crystal; space group; system; theory; theoretical VBM–CBM gap [eV]; observed
trigonal Hf2ZrCN2; P3m1; -; DFT (LDA); 0.0; -
zinc monoselenide; -; +2.4% (001) biaxial strain; GW (G₀W₀@PBE); 2.2; unstrained ZnSe (F-43m): band gap 2.8 eV (bulk)
cubic barium lithium fluoride; Pm-3m; -; HSE06@PBE; 8.9; optical gap 10.08 eV (single crystal, VUV absorption edge)
tetragonal lead(II) titanate; -; -; hybrid DFT (HSE06); 2.9; -
magnesite (MgCO3); R-3c; at 9 GPa; HSE06@PBE; 7.3; -
tetragonal hafnium ruthenium nickel silicide HfRuNiSi2; I-4m2; -; DFT (r2SCAN); 0.0; -
tetragonal Na2Zn intermetallic; I4/mcm; at the lattice parameters of Na2Au; DFT (r2SCAN); 0.0; -
tetragonal Ti2NbCN2; I4mm; -; AM05; 0.0; -